Calculated properties

MgBePb2As4 (I-4) by rSCAN (remark: doubtful: it includes the strain energy of another functional's geometry) -> ΔE$_{f}$ -0.18 eV atom⁻¹
dehydroxylated pyrophyllite (Al$_{2}$Si$_{4}$O$_{11}$) (P$\bar{1}$), -0.75% strain applied along the [010] axis by HSE06+D3(BJ) -> average volume per atom 12.7 Å³ per atom [measured: unstrained Al2Si4O11 (P-1): volume 13.06 Å³/atom (diffraction)]
NiSnO$_{3}$ (R$\bar{3}$) by DFT-r2SCAN -> lowest optical-branch frequency at the BZ center (negative for an imaginary mode) 148.3 1/cm
Mn$_{2}$Fe$_{4}$Al$_{5}$Sn (Imm2) by DFT-r2SCAN -> mean Al–neighbor distance (6 nearest neighbors) 2.569 Å
NaLi$_{3}$Se$_{2}$ (P$\bar{4}$m2) by MACE-MPA-0 (machine-learned potential) (remark: without LO-TO splitting) -> highest phonon wavenumber at q = 0 (without LO–TO splitting) 359 1/cm
MgGa$_{2}$GeN$_{4}$ (I$\bar{4}$) by AM05 -> average volume per atom 11.7 Å³ per atom
BN (P$\bar{6}$m2), at a pressure of 1.5 GPa by HSE12 -> calculated E$_{g}$ 6.05 eV [measured: BN (P-6m2) at ambient pressure: optical gap 6.04 eV (deep-UV cryogenic micro-photoluminescence of the exciton)]
Pb$_{2}$MgSnS$_{4}$ (P2/m) by DFT-HSE06 -> calculated lowest direct bandgap 0.187 eV